rhombohedral Lu2O3 (lutetium(III) oxide) in R-3c, No. 167 | TPSS (remark: doubtful: the result may have an error that comes from the set-up or the analysis) | mean atomic volume 12.8 Å³/atom [experimental value: Lu2O3 (I213): volume = 13.94 Å³/atom (diffraction)]
tetragonal Cs2AgInCl6 (caesium silver indium chloride) in P4/mmm, No. 123 | SevenNet-0 (machine-learned potential) | mean atomic volume 31.7 Å³/atom [experimental value: Cs2AgInCl6 (Fm-3m): volume = 28.68 Å³/atom (213 K, diffraction)]
orthorhombic W2MoO9 in Cmmm, No. 65, uniaxial [001] strain of +1.5% | PET-OMat-S (machine-learned potential) | mean atomic volume 15.7 Å³/atom
monoclinic PtCo3GeSi3 in Pm, No. 6 | MACE-MPA-0 (machine-learned potential) | mean atomic volume 13.0 Å³/atom
rhombohedral ordered Si0.5Sn0.5 in R-3m, No. 166, (11-20) in-plane biaxial strain of +2% | GFN1-xTB (tight binding) | mean atomic volume 27.8 Å³/atom
trigonal ZnPt2Se3 in P-3m1, No. 164 | PET-OMat-S (machine-learned potential) | mean atomic volume 20.2 Å³/atom
NiAs-type titanium(II) selenide in P63/mmc, No. 194 | revPBE | mean atomic volume 17.5 Å³/atom [experimental value: volume = 17.06 Å³/atom (diffraction)]
orthorhombic Ru2WTa in Pmmm, No. 47 | GGA-PBEsol | mean atomic volume 15.0 Å³/atom
hexagonal FeRhZn4O7 in P63/mmc, No. 194 | PBE+U | mean atomic volume 11.9 Å³/atom
orthorhombic Cr3Si4As2 in C222, No. 21 | PET-OMat-S (machine-learned potential) | mean atomic volume 13.0 Å³/atom
Hf3ZrO8 in Cmmm, at 2.5 GPa | GGA-PBE | mean atomic volume 10.8 Å³/atom
CaPb2 in P63/mmc, -3% biaxial strain in the (0001) plane | revPBE | mean atomic volume 34.5 Å³/atom
rhombohedral ordered Sn0.2Si0.8C in R3m, No. 160, (0001) in-plane biaxial strain of +3% | GGA-PBEsol | mean atomic volume 12.0 Å³/atom
Sr2Zr2OSe5 in Amm2, at 4.5 GPa | SevenNet-l3i5+D3(BJ) (machine-learned potential) | mean atomic volume 23.3 Å³/atom
shandite Pb2Ni3S2, (0001) in-plane biaxial strain of +1% | GGA-PBEsol | mean atomic volume 17.4 Å³/atom [experimental value: unstrained Pb2Ni3S2 (R-3m): volume = 17.51 Å³/atom (diffraction)]
orthorhombic In3PSb2 in Imm2, No. 44, uniaxial [100] strain of -1.5% | MACE-MPA-0 (machine-learned potential) | mean atomic volume 32.3 Å³/atom
IrNiGe2 in Pmn21 | GGA-PBE | mean atomic volume 15.0 Å³/atom
cubic BiFeSrCaO6 in F-43m, No. 216, at 4 gigapascals | MACE-MPA-0 (machine-learned potential) | mean atomic volume 13.3 Å³/atom
tetragonal NiRuVSi in I-4m2, No. 119, at 16 gigapascals | CHGNet 0.3.0 (machine-learned potential) | mean atomic volume 11.7 Å³/atom
rhombohedral ZnSe (zinc(II) selenide) in R3m, No. 160, (0001) in-plane biaxial strain of +0.5% | MACE-MPA-0 (machine-learned potential) | mean atomic volume 23.9 Å³/atom [experimental value: unstrained ZnSe (F-43m): volume = 22.55 Å³/atom (diffraction)]
hexagonal Rh6MgP4 in P-6m2, No. 187, (0001) in-plane biaxial strain of +2% | r²SCAN | mean atomic volume 13.9 Å³/atom [experimental value: unstrained Rh6MgP4 (P-6m2): volume = 13.69 Å³/atom (diffraction)]
monoclinic Ti3NbO8 in C2/m, No. 12 | GGA-PBE | mean atomic volume 11.0 Å³/atom
trigonal BaSb2O6 (barium metaantimonate) in P-31m, No. 162, (0001) in-plane biaxial strain of -1.2% | r²SCAN | mean atomic volume 15.6 Å³/atom [experimental value: unstrained BaSb2O6 (P-31m): volume = 15.59 Å³/atom (294 K, diffraction)]
B20 manganese silicide | PET-OMat-S (machine-learned potential) | mean atomic volume 11.6 Å³/atom [experimental value: volume = 11.82 Å³/atom (diffraction)]